NaLiGa2Te4 in I-4 by PET-MAD-S 1.6 (machine-learned potential) → mean atomic volume 32.2 Å3/atom
GeSi5 in C2/m by SCAN → mean atomic volume 20.4 Å3/atom
Ba2CaMn3O9 in Cmm2 by PBE+U → mean atomic volume 12.6 Å3/atom
hcp Zn by r²SCAN → mean atomic volume 14.3 Å3/atom; vs experiment: volume 15.21 Å³/atom (diffraction)
rutile MoO2 in P42/mnm, -1% uniaxial strain along [110] by GGA-PBE → mean atomic volume 11.5 Å3/atom; vs experiment: unstrained MoO2 (P42/mnm): volume 11.02 Å³/atom (diffraction)
CrNbS4 in Cmmm, ferromagnetic by GGA-PBEsol → mean atomic volume 18.3 Å3/atom
InZnSiN3 in Cc, (001) biaxial strain, ε = -1.2% by GGA-PBEsol → mean atomic volume 11.6 Å3/atom
MgCdTi2O6 in R3, +2.4% [1-100] uniaxial strain by GGA-PBE → mean atomic volume 11.4 Å3/atom